DFT-r2SCAN gives the (10-10) face of V2GeN (No. 194) a WF of 3.7 eV. DFT-r2SCAN predicts that rock-salt BaS has a formation energy of -2.4 eV per atom. Experimentally, it has a formation enthalpy of -110 kcal/mol (298 K). r2SCAN+rVV10 predicts that LaZnPO (No. 129) has a crystallographic density Dx of 5.84 g cm⁻³, an energy relative to competing phases of -114 meV per atom and a cohesive energy per atom of 5.18 eV per atom. r2SCAN+rVV10 predicts that Th2S3 (No. 62) (remark: the magnetic order is undecided) has a magnetization M of 0.1 μB per atom. r2SCAN+rVV10 gives GdCuZn2 (No. 62) a crystallographic density Dx of 8.40 g cm⁻³, an energy relative to competing phases of 46 meV per atom, a cohesive energy per atom of 3.24 eV per atom and a D(EF) of 0.52 per eV per atom. DFT-r2SCAN gives the (401) surface of ScNi3Si2 (C2/m) a surface energy σ of 2.0 J m⁻². DD-RSH-CAM with spin-orbit coupling predicts that Ca2ZnP2 (No. 36) has a computed minimum direct energy gap less the fundamental gap with the dielectric-dependent range-separated hybrid DD-RSH-CAM of 0.31 eV. DFT-r2SCAN gives the (001) face of LiVMoO6 (No. 8) (remark: may be polar) a surface energy σ of 0.5 J m⁻². DFT-r2SCAN predicts that La3Ni13B2 (No. 191) has a formation energy of -0.3 eV per atom. DFT-r2SCAN gives Ca2(C2O4)Cl2·2H2O (No. 12) a magnetization M of 0.0 μB per atom. r2SCAN+D4 gives 2H-MoTe2 a bulk modulus B0 of 37 GPa. Experiment gives MoTe2 (P63/mmc) a bulk modulus of 39.4 GPa (by x-ray diffraction under pressure, on a powder). DFT-HSE06 predicts that ordered Mg0.25Zn0.75O (No. 26) has a magnetization M of 0.0 μB per atom. DFT-r2SCAN gives a neutral In vacancy in PbIn2S4 (Pnma) a vacancy-induced change in total magnetic moment of 0.00 μB. DFT-PBEsol predicts that Sb3Te2 (No. 164) has a magnetization M of 0.0 μB per atom. r2SCAN+rVV10 gives Rb2CuTaSe4 (Fddd) a bulk modulus B0 of 22 GPa. DFT-r2SCAN gives In2(CN2)3 (No. 167) a volume per atom of 14 A^3/atom. DFT-PBEsol predicts that Ti4AgC3 (P63/mmc) has a magnetization M of 0.0 μB per atom. DFT-HSE06 gives GaAlS3 (No. 62) a magnetization M of 0.0 μB per atom. DFT-r2SCAN gives ZrW2O8 (No. 15) an electronic contribution to the dielectric constant from r2SCAN of 4.38. DFT-r2SCAN gives Ca3Mg7Ag4 (No. 12) a volume per atom of 24 A^3/atom. DFT-r2SCAN predicts that Np2Ni3Si5 (No. 72) has a formation energy of -0.7 eV per atom. DFT-r2SCAN gives MnIr5 (No. 10) a magnetization M of 0.0 μB per atom. r2SCAN+U predicts that the (11-2) face of Ca2FeSbO6 (No. 14) has a surface energy σ of 1.4 J m⁻². r2SCAN+rVV10 predicts that La2SnI8 (No. 12) has a shear modulus μ of 9 GPa and a tensile modulus of 23 GPa. RPBE predicts that PbTb5Te4 (No. 87) has an adsorption energy of atomic hydrogen at the GGA-RPBE level of 0.27 eV, an adsorption energy of atomic chlorine at the GGA-RPBE level of -1.85 eV and a RPBE adsorption energy of H relative to that of Cl of 2.12 eV. DFT-r2SCAN gives the (10-10) face of CdThMo3O12 (No. 176) a H adsorption energy at an anion site of 0.20 eV. r2SCAN+rVV10 gives the (221) surface of Cs4Au (Cmmm) a WF of 1.9 eV. DD-r2SCANH with spin-orbit coupling predicts that Zn3O(SO4)2 (No. 11) has a DD-r²SCANH direct–fundamental gap difference Eg,dir − Eg of 0.00 eV. the study of a defect (r2SCAN, against HSE06's band edges) gives iron replacing indium in CuMg2InS4 (No. 121) an E_f(defect) at EF = (EV + EC)/2 for the most favorable chemical potentials of 0.48 eV. DFT-HSE06 predicts that KAsBr4 (C2/c) has a computed E_gap of 3.5 eV. DFT-r2SCAN predicts that the (023) surface of Al7BN8 (Cm) has a surface energy σ of 2.2 J m⁻². DFT-r2SCAN gives Mo2CoB2 (Immm) a volume per atom of 10 A^3/atom.